Calculations on HfGeSi₂O₈ in R3m with HSE06@PBE yield a calculated minimum direct energy gap of 5.676 eV.
Experiment gives ZrN (Fm-3m) a formation enthalpy of -365.5 kJ/mol (298 K). With optB86b-vdW, we obtain for ZrN (zirconium nitride) in P6₃/mmc (started as P63/mmc) an E_f of -1.9 eV per atom.
Experiment gives unstrained CoFe (Pm-3m) an ordered moment of 2.9 μB (for Fe). Calculations on CoFe in Cmmm (-1% biaxial strain in the (001) plane) with DFT-PBE yield an electronic DOS in a window of about ±0.2 eV centered on the Fermi energy of 0.862 states/eV per atom, a spin polarization near the Fermi level of -63.42 %, a maximum spin magnetic moment on a single atom of 2.599 μ_B, a strain energy of 2.784 meV per atom and an average in-plane stress (tensile positive) of -3.957 GPa.
Calculations on a sheet of Sn2SSe (on the lattice of Ge2SSe) with DFT (r2SCAN) yield a calculated minimum direct energy gap of 1.507 eV.
With DFT-PBE, we obtain for SnF2 in P41212 (+2% biaxial strain in the (110) plane) a (110) out-of-plane strain of -0.179 %.
With DFT (r2SCAN), we obtain for KLaSn₂O₆ (potassium lanthanum tin oxide) in P4/mmm (at 5 GPa) a lattice parameter a of 4.016 Å, a length of lattice vector c of 8.098 Å, a density of 6.504 g/cm^3, an average nearest-neighbour interatomic distance of 2.165 Å, a shortest bond length from K to its first coordination sphere of 2.840 Å and a largest K–ligand distance in the first coordination shell of 3.029 Å.
With MACE-MPA-0 (machine-learned potential), we obtain for InNaO (indium sodium oxide) in P4/mmm a bulk modulus of 61 GPa.
Calculations on a 2D sheet of CeTe₃ (cerium telluride) (+1% biaxial strain in its plane) with DFT-PBE (remark: doubtful) yield a magnetization M of 0.2 μB/atom.
Calculations on Zr2Fe2AsI in R3m with DFT (r2SCAN) yield a calculated VBM–CBM gap of 0.9 eV.
In experiments on GaAlO3 (alloy, R-3c), the band gap is 6.45 eV (film, XPS energy-loss onset). Calculations on GaAlO₃ (gallium aluminum oxide) in R3̄c (at 2.5 GPa) with DFT-PBEsol yield a calculated VBM–CBM gap of 3.1 eV.
Calculations on Hf2ZrTiS8 in P2/m (+1.12% shear strain between [010] and [001]) with DFT (LDA) yield a strain energy of 0.135 meV per atom and a shear stress τ of 0.198 GPa.
With PET-MAD-S 1.6 (machine-learned potential), we obtain for HfWN2 in P-6 (+2.25% biaxial strain in the (0001) plane) an average volume per atom of 12 Å³ per atom.
With GLLB-SC, we obtain for Cs2LiGaH4F2 in C2/m (-2% uniaxial strain along [001]) a harmonic mean of the directional hole effective masses of 1.269 mₑ.
With DFT (LDA), we obtain for TaTi5C4Si2 in P-3m1 (+4.5% shear strain between [1-100] and [11-20]) a calculated VBM–CBM gap of 0.0 eV.
Calculations on HfZrVN₃ (hafnium zirconium vanadium nitride) in Imm2 (-2% biaxial strain in the (001) plane) with SevenNet-l3i5 (machine-learned potential) yield an average volume per atom of 11 Å³ per atom.
Calculations on ordered Sn₀.₁₂₅Si₀.₈₇₅C in P3m1 (-3% uniaxial strain along [11-20]) with HSE06@PBE yield a calculated minimum direct energy gap of 2.941 eV.
With DFT-PBE, we obtain for a 2D sheet of NbS₂ (niobium sulfide) (on the lattice of NbSe2) an electronic DOS in a window of about ±0.2 eV centered on the Fermi energy of 1.013 states/eV per atom.
Calculations on Ba₂HfZrO₆ (barium hafnium zirconium oxide) in Fm3̄m (at 6 GPa) with rev-vdW-DF2 yield a calculated minimum direct energy gap of 3.345 eV.
With DFT (r2SCAN), we obtain for C₇Si₅ in Cm an E_f of 0.4 eV per atom.
Calculations on Ag2Cu3NiSn2 in Pm with MACE-MPA-0 (machine-learned potential) yield an average volume per atom of 16 Å³ per atom.
Calculations on Cd in Fm3̄m with r²SCAN+D3(BJ) (remark: doubtful) yield an avg. Fermi velocity vF of 14.94 10⁵ m/s.
Calculations on MgZnSiSe4 in C2/m with DFT-PBE yield a mean Si-site bond distance (CN = 6) of 2.595 Å.
Measurements on CaH2 (Pnma) find a volume of 12.23 Å³/atom (293 K, diffraction). With PET-OMat-S (machine-learned potential), we obtain for hexagonal CaH₂ an average volume per atom of 11 Å³ per atom.
Calculations on InGaNAs in P3m1 (+3.6% uniaxial strain along [1-100]) with revTPSS yield a D(EF) of 0.350 states/eV per atom.